Computed values

* Ga3AlPAs3 [P3m1], -2% biaxial strain in the (0001) plane: PBE0 calculated band gap Eg 2.4 eV
* magnesium pyrovanadate (Mg2V2O7) [No. 2], under uniaxial strain of +1.6% in the [100] direction, other dimensions fixed: r²SCAN lowest zone-centre optic mode frequency (negative when imaginary) 64.74 1/cm, ⟨ε∞⟩ 3.744, long-wavelength index of refraction (isotropic average) 1.935
* InAl2P2As [No. 156]: LDA electron band mass 0.34 mₑ
* LaPtAsF [No. 129]: PET-MAD-S 1.6 (machine-learned potential) (remark: doubtful: it relaxed to a cell whose proportions differ from the given one's by over 8%) ΔEf -2.2 eV atom⁻¹
* HfTaPt4 [No. 47]: HSE06 atomic volume 17 Å3/atom
* Mg2ZnO3 [No. 139], -1.2% uniaxial deformation along [110]: HSE06 calculated minimum vertical band gap 5.201 eV
* V2Ir3Al [No. 123]: SevenNet-l3i5 (machine-learned potential) bulk elastic modulus 233 GPa
* Ca3BiBrCl2 [P4/mmm]: GAM ΔEf -1.5 eV atom⁻¹
* Ti2Pt2NiCuZn2 [No. 115]: PBEsol (remark: without LO-TO splitting) highest phonon wavenumber at q = 0 (without LO–TO splitting) 261 1/cm
* 2H-WSe2 [P63/mmc], at 4.5 GPa: HSE06+D3(BJ) calculated minimum vertical band gap 2.053 eV [measured: WSe2 (P63/mmc) at ambient pressure: smallest direct gap = 1.62 eV (spectroscopic ellipsometry)]
* SnBi2Se2Te2 [No. 160], +0.8% (0001) biaxial strain: r2SCAN+rVV10 (remark: doubtful: the gap is so narrow that the bands may be crossed or inverted) calculated minimum vertical band gap 0.134 eV
* KSnO3 [P4mm]: PBEsol calculated band gap Eg 0.0 eV
* RhPt5 [No. 65], -3% (010) biaxial strain: r²SCAN average DOS within approximately ±0.2 eV of the Fermi level 1.729 states/eV per atom, strain energy per atom 28.20 meV atom⁻¹, direction-averaged in-plane stress σip (positive for tension) -10.79 GPa
* BaPbNb2O6 [No. 225], pressure: 7.5 GPa: r²SCAN lattice constant a 8.059 Å, mass per unit volume 7.947 g/cm3, mean nearest-neighbour distance 2.182 Å, average distance from the Pb site to its 12 nearest neighbors 2.849 Å
* PbCdSn2Se4 [No. 47]: SevenNet-0 (machine-learned potential) lowest zone-centre optic mode frequency (negative when imaginary) -56.99 1/cm
* MgY2ZrN4 [No. 121], in the MgIn2ZrN4 lattice: mBEEF calculated band gap Eg 2.4 eV
* SrC2 [C2/m], on the lattice of CaC2: evGW0@PBEsol calculated band gap Eg 3.6 eV
* Sc2AgGa [No. 225]: rMS-RPBEl ΔEf -0.5 eV atom⁻¹
* Pb3Si5 [I-42m], on the lattice of Sn3Si5: PBEsol (remark: doubtful: the gap is so narrow that the bands may be crossed or inverted) calculated band gap Eg 0.0 eV
* Li2Al2SiGe [P-4m2]: PBEsol mass per unit volume 2.691 g/cm3, mean nearest-neighbour distance 2.558 Å, avg. distance from Ge to its 8 NNs 2.570 Å, avg. distance from Si to its 8 NNs 2.561 Å
* NaLiSn2Br6 [No. 146]: r²SCAN lowest zone-centre optic mode frequency (negative when imaginary) 36.01 1/cm, ⟨ε∞⟩ 3.824, long-wavelength index of refraction (isotropic average) 1.956, refractive index difference ne − no -0.017
* Fr5HCl4 [I4/m]: DD-r2SCANH+SOC calculated minimum vertical band gap 5.798 eV
* BaAu2SnO2Se2 [No. 5]: PBEsol ΔEf -0.9 eV atom⁻¹
* ordered In0.5Al0.5P [No. 156], -2.25% uniaxial deformation along [0001]: GFN1-xTB (tight binding) atomic volume 24 Å3/atom
* TiTa2AlC2 [No. 194]: PBEsol+DMFT largest local d moment surviving at long times in the paramagnet 0.000 Bohr magnetons, highest instantaneous on-site magnetic moment of the d electrons 1.519 Bohr magnetons, ratio of the quasiparticle effective mass to the band mass 1.017
* Sr2AuO2Br [No. 166], in the Ba2AuO2Br lattice: HSE06 calculated minimum vertical band gap 3.763 eV
* Au2Ga2S3Se [C2]: GAM electron band mass 0.38 mₑ
* Cs2CdZnF6 [Fm-3m]: AM05 calculated band gap Eg 3.6 eV
* NaLiCdTiO4 [No. 82], +3% biaxial strain in (001), no Poisson relaxation: HSE06 calculated band gap Eg 4.3 eV
* Sn3Si2Ge [No. 8]: LDA (remark: doubtful: it includes the strain energy of another functional's geometry) enthalpy of mixing ΔH_mix from the Imm2 end members SnGe and SnSi 12.29 meV atom⁻¹
* CdBe3Te4 [No. 25]: PBEsol (remark: doubtful) directionally averaged hole effective mass (harmonic mean) 0.328 mₑ
* ordered Rb0.5Li0.5F [No. 63]: r²SCAN (remark: doubtful) directionally averaged hole effective mass (harmonic mean) 3.624 mₑ